Computed values

MACE-MPA-0 (machine-learned potential) run on ordered Al0.5InGa0.5O3 [R3, no. 146] finished: elastic Debye temperature = 530.0 K
GGA-PBE run on ordered Mg0.25Cd0.25Zn0.5O [P3m1, no. 156] finished: elastic Debye temperature = 354.1 K
GGA-PBEsol run on rock-salt zirconium nitride [Fm-3m, no. 225], C substitutional on N, 1 of 16 replaced (remark: doubtful) finished: substitution energy = 1.71 eV
GGA-PBE run on TiMoS2Te2 [P-6m2, no. 187] (remark: doubtful) finished: density of states within about 0.4 eV of the Fermi level = 0.589 states/eV per atom
optB88-vdW run on SnSb2Te4, neutral antisite Te on the Sn sublattice in a sheet, 28 atoms/cell finished: calculated gap between filled and empty levels = 0.000 eV
HSE run on vanadyl molybdate (VMoO5) [P4/n, no. 85], two-dimensional (2D) nanosheet, 1L nanosheet finished: largest spin moment on one atom = 0.668 μB
PBE+D4 run on 2H-SiC [P63mc], (10-10) surface, 8.0 Å film, hydrogen-capped finished: electron affinity = 2.04 eV
GGA-PBE run on TaW(010) slab [Cmmm, no. 65], film thickness 4.6 Å finished: surface energy = 2.73 J/m²
GGA-PBE run on ordered Cd0.4Hg0.6Se0.4Te0.6(100) slab [Imm2, no. 44], film thickness 9.0 Å finished: ionization potential = 5.02 eV
PET-OMat-S (machine-learned potential) run on YSc4InN6 [C2/m, no. 12], Hf substitutional on Sc (site 2 of 2), 1 of 12 replaced finished: substitution energy = -0.33 eV
GGA-PBEsol run on Ta2NbN3 [P-6], neutral Nb vacancy, 36-atom cell finished: density of states within about 0.4 eV of the Fermi level = 0.198 states/eV per atom
GGA-PBE run on α-tungsten monoboride, P substitutional on B, 6.25% P doping finished: density of states within about 0.4 eV of the Fermi level = 0.348 states/eV per atom
PBE+D3(BJ) run on ordered NiSe0.5Te0.5 [R3m, no. 160], two-dimensional (2D) nanosheet, layer count 4 finished: density of states within about 0.2 eV of the Fermi level = 0.740 states/eV per atom
DFT-LDA run on TiSn2NbS8 [P3m1], Bi substituting for Sn (site 2 of 2), 1 in 6 finished: density of states within about 0.4 eV of the Fermi level = 0.312 states/eV per atom
GGA-PBEsol run on ordered GaSb0.5P0.5 [P-4m2, no. 115], Te substitutional on P, 1 of 8 replaced finished: substitution energy = 0.53 eV
GGA-PBEsol run on hcp zirconium, neutral Zr self-interstitial, 36 atoms/cell finished: density of states within about 0.4 eV of the Fermi level = 1.092 states/eV per atom
optB86b-vdW run on Al7Mo [Pm-3, no. 200] finished: density of states within about 0.4 eV of the Fermi level = 0.301 states/eV per atom
r²SCAN run on Ni3Cd2Sn2(001) slab [C2/m, no. 12], film thickness 9.8 Å finished: work function = 4.30 eV
vdW-DF-cx run on In2GaAl2P5 [Cm], neutral P vacancy (next to 2 Al and 2 Ga), 30-atom cell, from the pure elements (remark: doubtful: it includes the strain energy of another functional's geometry) finished: formation energy = 3.73 eV
GGA-PBE run on Sc3In3AlGaN8 [Cm] finished: hole mass (harmonic mean over directions) = 0.620 m_e
PBE+D3(BJ) run on Zr2SnPtS8 [C2/m, no. 12], two-dimensional (2D) nanosheet, 1L nanosheet (remark: doubtful) finished: hole mass (harmonic mean over directions) = 0.587 m_e
r²SCAN run on SnSi5Ge6 [Pm, no. 6], Sb substitutional on Ge (site 1 of 6), 1 of 12 replaced finished: lattice constant a = 6.999 Å, lattice constant b = 4.025 Å, lattice constant c = 9.759 Å, mean distance from the doped site to its 4 nearest neighbours = 2.609 Å, change in volume per atom = 2.225 %
GGA-PBE run on Mg2GaAl3O8 [Cm], neutral O vacancy (site 2 of 8), 28-atom cell finished: calculated widest gap near the Fermi level = 2.688 eV, calculated gap between filled and empty levels = 2.688 eV
GGA-PBEsol run on H4MnO2Cl2 [C2/m] (remark: not the ground state) finished: volume = 12.8 Å³ per atom [expt.: volume 13.22 Å³/atom (diffraction)]